crystal, space group, system, functional, calculated band gap [eV], measured
C4 Nb1 Ta2 V1, P4/mmm, -, HSEsol, 0.00, -
F6 Mn1 Pb1, R-3, -, DD-RSH-CAM, 5.21, -
Ag1 Cd1 Cu1 Ge1 S2 Te2, C2, -, GW (G₀W₀@HSE06), 0.78, -
C1 F1 La1 O3, P-62m, +3.6% shear strain between [0001] and [11-20], LDA, 4.26, -
Cd1 N2 Ti1, R-3m, -, r2SCAN, 1.06, -
Cl5 Nb1 Rb2 Se1, I4mm, -, HSE06, 2.58, -
Mg3 Pd4 Y1, P4/mmm, -, PBEsol, 0.00, -
As1 Ba4 Br2 Cl3, Imm2, -, HSE06, 2.33, -
In2Se (indium(I) selenide), C2/m, on the lattice of In2Te, HSE06, 0.00, -
K1 S2 Y1, P63/mmc, on the lattice of RbYS2, DD-r2SCANH, 4.09, "K1 S2 Y1 (R-3m): band gap = 4.01 eV (doped, band edge in photoluminescence excitation)"
H6 Na1 Ru1 Y1, F-43m, "-2.4% biaxial strain in the (111) plane, other dimensions held", vdW-DF-cx, 2.56, -
SnS (tin monosulfide), Cmc21, -3% biaxial strain in the (001) plane, r2SCANh, 1.56, "unstrained SnS (orthorhombic, Pnma): band gap = 1.08 eV"